Task: estimate the vdW-DF-cx result for defect chalcopyrite cadmium gallium sulfide.
Answer: E_f -0.7 eV per atom

Task: estimate the optB88-vdW result for Ti2GeC MAX phase (P63/mmc).
Answer: longitudinal wave velocity vl 7.29 km s⁻¹, transverse sound velocity 4.34 km s⁻¹ and Debye characteristic temperature 602 K
Experimentally, it has a Debye temperature of 728 K (211 MAX phase, from elastic constants).

Q: What does r2SCAN0 give for BaEu2ZnO5 (Pnma)?
A: The theoretical minimum direct band gap is 4.48 eV.

Task: estimate the RPBE result for zircon gadolinium orthovanadate.
Answer: elastic tensor component C33 264 GPa, elastic tensor component C44 40.0 GPa and elastic tensor component C66 15.9 GPa

Q: What does r2SCAN+D4 give for CaFeSi₂O₆ (C2/c)?
A: The local spin moment on Fe is 3.43 μB.

Task: estimate the SCAN result for CrB-type niobium monoboride.
Answer: V/N 11 Å³ per atom
Experiment gives it a volume of 11.39 Å³/atom (diffraction).

Q: What does rVV10 give for Rb2CuCl4 (Cmce)?
A: The lattice parameter along the a axis is 15.693 Å, the unit-cell parameter b is 7.087 Å and the lattice parameter c is 7.088 Å.
Experiment gives it a = 15.54 Å (295 K, neutron powder diffraction, on the paper's own axes).

Q: What does optB88-vdW give for rutile MgF2 (P42/mnm)?
A: The E_f is -3.8 eV per atom.
When it is measured, the formation enthalpy is -1124.2 kJ/mol, or -3.8839 eV/atom (298 K).

Q: What does revTPSS give for pyrite-type osmium(IV) sulfide (Pa-3)?
A: The lattice parameter along the a axis is 5.628 Å.
As measured, it has a = 5.63 Å (C2 (pyrite type), diffraction).

Q: What does vdW-DF-cx give for Ba5In4Te4S7 (Imm2)?
A: The lattice parameter along the a axis is 4.372 Å, the unit-cell parameter b is 38.775 Å and the lattice parameter c is 7.294 Å.
As measured, it has a = 4.376, b = 39.11, c = 7.345 Å (293 K, diffraction, on the paper's own axes).

Task: estimate the r²SCAN result for rock-salt RbBr (Fm-3m) (on the r2SCAN+rVV10 structure) (remark: of the electrons alone, at long wavelengths).
Answer: optical index n 1.56 and n_max − n_min 0.000
As measured, it has a refractive index of 1.525 (at 10000 nm).

Task: estimate the LDA, under hydrostatic pressure result for orthorhombic gadolinium ferrite.
Answer: B0 236 GPa
Experiment gives it a bulk modulus of 182 GPa (GdFeO3-type perovskite, isothermal, from high-pressure compression).

Q: What does LAK give for Ta₄AlC₃ MAX phase?
A: The V/N is 13 Å³ per atom.
Measurements on it find a volume of 12.64 Å³/atom (293 K, diffraction).

Q: What does MS2 give for orthorhombic palladium diselenide?
A: The V/N is 23 Å³ per atom.
In experiments on it, the volume is 21.20 Å³/atom (diffraction).

Task: estimate the LAK result for spinel zinc cobaltite.
Answer: lattice parameter along the a axis 8.158 Å
Experimentally, it has a = 8.06 Å (spinel).

Q: What does vdW-DF-cx give for CaSnSiO5 (C2/c)?
A: The E_f is -2.6 eV per atom.

Q: What does PBE give for the Lu-Ni compound LuNi (Pnma)?
A: The lattice parameter along the a axis is 6.971 Å, the unit-cell parameter b is 4.066 Å and the lattice parameter c is 5.353 Å.

Q: What does r2SCAN, corrected for spin-orbit coupling give for perovskite calcium metastannate?
A: The E_f is -2.5 eV per atom.

Q: What does r2SCAN+D4 give for macedonite (lead(II) titanate)?
A: The V/N is 13 Å³ per atom.
Experimentally, it has a volume of 12.68 Å³/atom (298 K, diffraction).

Q: What does MS2 give for rock-salt potassium fluoride?
A: The B0 is 34 GPa.
Measurements on KF (Fm-3m) find a bulk modulus of 30.5 GPa.

Task: estimate the vdW-DF-cx result for BaCuTeF (P4/nmm).
Answer: V/N 22 Å³ per atom

Q: What does BLYP give for cubic barium zirconium oxide (Pm-3m)?
A: The theoretical bandgap is 3.2 eV.
Experiment gives it a band gap of 5.3 eV (cubic perovskite).

Task: estimate the LAK result for half-Heusler LiCdP (F-43m).
Answer: theoretical minimum direct band gap 1.45 eV
Experiment gives it a band gap of 1.3 eV (half-Heusler).

Task: estimate the LC-ωPBE result for α-TeO2 (P41212) (on the r2SCAN structure).
Answer: theoretical bandgap 9.2 eV
Experimentally, it has an optical gap of 3.69 eV (from a Tauc plot for an indirect gap, at room temperature, by diffuse reflectance, on a powder).